MnSn4 (Im-3m) was studied in LDA, where its average volume per atom equals 24 A^3/atom.
Within HSE06, CdIn4P4Se (R3m) is found to have a cell parameter a of 4.193 Å, a unit-cell parameter c of 51.79 Å, a calculated density of 4.893 g cm⁻³, an average nearest-neighbor distance ⟨dNN⟩ of 2.554 Å, a smallest first-neighbour distance of phosphorus of 2.516 Å and a maximum first-shell bond length around phosphorus of 2.577 Å.
α-Sr2VO4 (I4/mmm) (+3% biaxial strain in the (001) plane, other dimensions held) was studied in PBEsol, where its lowest Γ-point phonon frequency excluding acoustic modes (imaginary reported as negative) equals 104.7 cm-1.
Y2ZnSi (Amm2) was studied in HSE06, where its calculated E_gap equals 0.0 eV.
Within PET-OMat-S (machine-learned potential), MnFe3Co2Ni2 (C222) is found to have a bulk elastic modulus of 114 GPa.
Within PBEsol, Sc3Ir2Ag (Cmmm) is found to have an electron-phonon resistivity at 300 K of 11 μΩ·cm.
Within mBEEF, c-BN is found to have an average volume per atom of 6 A^3/atom. When it is measured, the volume is 5.91 Å³/atom (diffraction).
Within r2SCAN, rhombohedral perovskite LaGaO3 is found to have an average volume per atom of 12 A^3/atom. Measurements on LaGaO3 (R-3c) find a volume of 11.91 Å³/atom (diffraction).
Within PBEsol, CuMn2As2O8 (P-1) is found to have a Debye temperature from elastic constants of 346.6 K.
ordered CuAlSe0.5S1.5 (C2) (+1% axial strain in the [010] direction) was studied in HSE06, where its calculated E_gap equals 2.8 eV.
Within HSE06, ScNi4Cu (F-43m) is found to have a calculated E_gap of 0.0 eV.
Hf2NbAu (P4/mmm) was studied in r2SCAN, where its calculated density equals 13.78 g cm⁻³, its average nearest-neighbor distance ⟨dNN⟩ equals 2.927 Å, its cell parameter a equals 3.406 Å, its unit-cell parameter c equals 6.719 Å and its mean bond length between the Hf site and its 14 nearest neighbours equals 3.131 Å.
HgZn4S3Se2 (R3m) was studied in Hartree-Fock, where its calculated minimum direct band gap equals 7.291 eV.
Al6P3AsSb2 (P3m1) (uniaxial [0001] strain of +1%, laterally clamped) was studied in LC-ωPBE, where its calculated E_gap equals 5.3 eV.
Within HSE06, Hf4PdAl (I422) is found to have a calculated E_gap of 0.0 eV.
CuAlO2 (R-3m) was studied in GAM, where its optical absorption threshold at 10 per micron equals 2.657 eV, its reflectance (589 nm) equals 18.51 %, its refractive index at 589 nm equals 2.483, its imaginary part of the refractive index at 589 nm equals 0.236, its refractive index at 193 nm equals 1.765 and its imaginary part of the refractive index at 193 nm equals 0.655.
Within PBEsol, Fe2Pt3 (I4/mmm) (using the Fe2Ni3 cell parameters) (remark: without LO-TO splitting) is found to have an ω_max(Γ) of 406 cm-1.
ordered Ba2MgSb1.5As0.5 (Cm) was studied in PBEsol, where its average electron effective mass equals 0.34 m0.
L12 TiPt3 (Pm-3m) (-2% uniaxial strain along [111]) was studied in PET-OMat-S (machine-learned potential), where its average volume per atom equals 15 A^3/atom. Experiment gives unstrained TiPt3 (Pm-3m) a volume of 14.80 Å³/atom (diffraction).
TaCu2Al (P4mm) was studied in LDA, where its average DOS within approximately ±0.2 eV of the Fermi level equals 0.376 states/eV per atom and its average band velocity magnitude at EF equals 5.804 10⁵ m/s.
ordered In0.5Ga0.5P0.75Sb0.25 (Cmm2) was studied in PBEsol, where its formation energy per atom equals -0.2 eV per atom.
Sr3ZnO4 (I-42m) was studied in SevenNet-0 (machine-learned potential) (remark: doubtful: the cell is unstable against strain in DFT), where its C11 equals 161.6 GPa, its C12 equals 59.03 GPa, its C13 equals 48.34 GPa, its C33 equals 34.61 GPa and its C44 equals 15.26 GPa.
Within HSE06, Cs2TlGaSe6 (Cm) is found to have an average electron effective mass of 0.27 m0.
Within PBEsol+D3(BJ), CsAlC2S3O3 (P1) (remark: doubtful: the cell and its end members may not have kept one structure) is found to have a mixing energy relative to CsAlC2O6 and CsAlC2S6 in the R-3 structure of 58.41 meV/atom.